PBEsol gives CsRbH₄N₂ (#6) (-1.5% biaxial strain in the (001) plane) a mean atomic volume of 15.7 Å³ per atom.
r2SCAN+D3(BJ)-ATM predicts that Mo₂C (#164) has a DOS within ~0.4 eV of EF of 0.524 states/eV per atom.
TM predicts that zinc-blende SnGe (+4.5% biaxial strain in the (001) plane, other dimensions held) has a calculated band gap Eg of 0.00 eV.
LDA gives hexagonal WC (P-6m2) a calculated band gap Eg of 0.00 eV. In the lab, WC (P-6m2) shows a band gap of 0 eV (a metal, no gap).
HSE06 gives YCu₂Sn (#225) an elastic-constant Debye temperature TD of 288.1 K.
PBEsol predicts that CdMn₂SnO₆ (#146) has a total magnetic moment per atom of 0.80 μ_B/atom.
r²SCAN gives HgZnC4N4S4 (I-4) a calculated minimum direct band gap of 3.104 eV.
PET-OMAD-S (machine-learned potential) gives Mg₃CdHgSeTe₄ (#8) a heat of formation of -0.63 eV atom⁻¹.
MACE-MPA-0 (machine-learned potential) predicts that Cs₂MgC₂O₆ (#166) has a polycrystalline shear modulus in the Voigt-Reuss-Hill approximation of 14.42 GPa, a Young's modulus (Voigt–Reuss–Hill average) of 35.38 GPa, an elastic stiffness constant C11 of 99.53 GPa, an elastic stiffness constant C12 of 40.70 GPa, an elastic stiffness constant C13 of 12.16 GPa and an elastic stiffness constant C33 of 6.49 GPa.
SevenNet-0+D3(BJ) (machine-learned potential) predicts that BaAl2SnO6 (P-3m1) (remark: doubtful: the cell is unstable against strain in DFT) has an elastic stiffness constant C44 of 82.31 GPa and a Poisson's ratio (Hill) of 0.353.
PET-MAD-S 1.6 (machine-learned potential) predicts that RbHgF (#129) has a heat of formation of -1.84 eV atom⁻¹.
r2SCAN+D3(BJ) predicts that Pt₂AgCu₃ (#123) has a heat of formation of -0.09 eV atom⁻¹.
PBEsol+D3 predicts that CaClI (#12) (-1.5% uniaxial strain along [001]) has a mean atomic volume of 31.8 Å³ per atom.
PBEsol predicts that HgZn₃SeTeS₂ (#25) has a mean atomic volume of 23.3 Å³ per atom.
PET-OMat-S (machine-learned potential) predicts that ZrPtGe (#11) has a mean atomic volume of 18.0 Å³ per atom. When ZrPtGe (Pnma) is measured, the volume is 16.91 Å³/atom (295 K, diffraction).
MACE-MPA-0 (machine-learned potential) gives Sr2SnTe3Se (Ama2) a heat of formation of -1.12 eV atom⁻¹.